| Crystal | Symmetry | System | experiment | Functional | Remark | Result |
|---|---|---|---|---|---|---|
| O1-NiO2 | P-3m1 | +0.75% biaxial strain in the (0001) plane | - | PBE+D3(BJ) | - | E_strain 1.228 meV/atom; average in-plane stress (σxx + σyy)/2 (tensile > 0) 2.836 GPa |
| MgCdZn2Te4 | P3m1 | - | - | HSE06@PBE | - | calculated E_gap 1.6 eV |
| HfNb5C3N3 | Cm | - | - | WC | - | V/N 11 Å3/atom |
| carbon | P43212 | - | C (Fd-3m): volume 5.67 Å³/atom (diffraction) | CHGNet 0.3.0 (machine-learned potential) | - | V/N 6 Å3/atom |
| LuTaO4 | Cmmm | - | - | GGA-PBEsol | - | compression modulus 195 GPa |
| MoReTe4 | P-6m2 | 4 GPa | - | GGA-PBE | doubtful | density of states at the Fermi energy 0.690 states/eV per atom |
| SnNbO3 | Pm-3m | - | - | MACE-MPA-0 (machine-learned potential) | - | V/N 14 Å3/atom |
| zinc-blende cadmium(II) telluride | F-43m | +1% [111] uniaxial strain | unstrained CdTe (F-43m): volume 34.01 Å³/atom (diffraction) | bond-order (force field) | - | V/N 34 Å3/atom |
| HfTaNb2N4 | P2/m | at 2.5 GPa | - | LDA | - | V/N 10 Å3/atom |
| δ-GaSe | P63mc | +1% uniaxial strain along [11-20], other dimensions held | unstrained GaSe (phase not stated): electron mass 0.3 m_e (along c, direct-gap conduction band minimum) | r²SCAN+D3(BJ) | - | electron band mass 0.14 m_e |
| Pd3Ni3GeSi2 | P-6 | +1.5% biaxial (0001) strain at constant perpendicular cell length | - | SCAN | - | calculated E_gap 0.0 eV |
| CdHgZn3S5 | R3m | -2.25% equibiaxial strain in (11-20) | - | LDA | - | V/N 20 Å3/atom |
| Mn2GaAlIn2 | P4mm | - | - | LDA | not the ground state; doubtful: the result may owe much to the strain of another method's geometry | net spin moment 1.0 μ_B/atom |
| pyrite-type magnesium difluoride | - | 5 GPa | MgF2 (P42/mnm) at ambient pressure: volume 10.73 Å³/atom (diffraction) | SevenNet-0 (machine-learned potential) | - | V/N 10 Å3/atom |
| alpha-trilithium antimonide | - | 1.5 GPa | Li3Sb (α, Na3As type, P63/mmc) at ambient pressure: band gap 1.0 eV (thermal gap, approximate) | PBE+D3 | - | calculated E_gap 0.4 eV |
| SrCa2F6 | I4/mmm | +2% equibiaxial strain in (001) | - | GGA-PBE | without LO-TO splitting | highest Γ-point phonon frequency 378 cm^-1 |
| AgIn | P4mm | started as P4mm | - | MACE-MPA-0 (machine-learned potential) | doubtful: it relaxed to a cell whose proportions differ from the given one's by over 8% | V/N 22 Å3/atom |
| Na2LiSc3S6 | P2/m | - | - | PET-MAD-S 1.6 (machine-learned potential) | - | V/N 18 Å3/atom |
| GeAl | Cmmm | - | - | optB86b-vdW | - | average DOS within approximately ±0.2 eV of the Fermi level 0.452 states/eV per atom; mean Fermi velocity ⟨vF⟩ 13.40 10⁵ m/s |
| Sr2MgPb2O7 | P-421m | - | - | PBE+D3(BJ) | - | calculated direct band gap 1.556 eV |
| tetragonal bismuth(III) oxybromide | P4/nmm | +1.6% equibiaxial strain in (001) | - | PBE+D3(BJ) | - | ε⊥ (normal to the (001) plane) -2.708 % |
| Hf2Ti2C3N | R-3m | -1.5% [0001] uniaxial strain | - | PET-OMAD-S (machine-learned potential) | - | E_strain 3.139 meV/atom; uniaxial normal stress (compression negative) -6.059 GPa |
| ScInGa2O6 | R3 | +3% biaxial (0001) strain at constant perpendicular cell length | - | GGA-PBE | - | mean nearest-neighbor separation 2.022 Å; minimum first-shell coordination distance d_min of Ga 1.984 Å; distance from Ga to its farthest first-shell neighbor 2.236 Å |
| ordered In0.5Sc0.5N | P4/mmm | - | - | GGA-PBEsol | - | V/N 12 Å3/atom |
| Mo5Ag | P2/m | - | - | GGA-PBE | - | minimum first-shell coordination distance d_min of Ag 2.702 Å; distance from Ag to its farthest first-shell neighbor 3.314 Å |
| Ta3Ge4Si2 | C2 | - | - | PET-OMat-S (machine-learned potential) | - | V/N 16 Å3/atom |
| MgCd2O3 | Cmc21 | - | - | GGA-PBE | - | ΔEf -1.7 eV per atom |
| Mg4S2SeTe | P3m1 | -4.5% biaxial strain in the (0001) plane, other dimensions held | - | PET-OMat-S (machine-learned potential) | - | E_strain 38.16 meV/atom; average in-plane stress (σxx + σyy)/2 (tensile > 0) -5.568 GPa |
| HfMoS4 | - | atomically thin sheet, isotropic in-plane strain of +0.75% | - | PET-OMat-S (machine-learned potential) | - | E_strain 1.375 meV/atom; avg. in-plane σ2D (tension > 0) 0.896 N/m |
| marcasite-type iron diselenide | - | - | formation enthalpy -108.7 kJ/mol (298 K) | SevenNet-l3i5+D3(BJ) (machine-learned potential) | - | ΔEf -0.5 eV per atom |
| ordered In0.5Ga0.5Bi | P-4m2 | - | - | GGA-PBEsol | doubtful | average DOS within approximately ±0.2 eV of the Fermi level 0.104 states/eV per atom |
| ordered Mo0.875W0.125 | Im-3m | -1% [001] uniaxial strain | - | GGA-PBEsol | - | V/N 15 Å3/atom |